bcc Mo / r2SCAN / Poisson's ratio from the Hill-averaged bulk and shear moduli 0.299 / polycrystalline longitudinal sound velocity 6.600 km s⁻¹ / speed of sound (shear waves, polycrystal) 3.533 km s⁻¹ / Debye temperature Θ_D from the average sound velocity 469.1 K [measured: Poisson's ratio 0.31 (polycrystal, arc-cast), longitudinal speed of sound 6213 m/s, transverse speed of sound 3510 m/s, Debye temperature 450 K (compiled low-temperature limit)]
NaMgTlF4 (I4mm) / B3PW91 / calculated band-gap energy 5.25 eV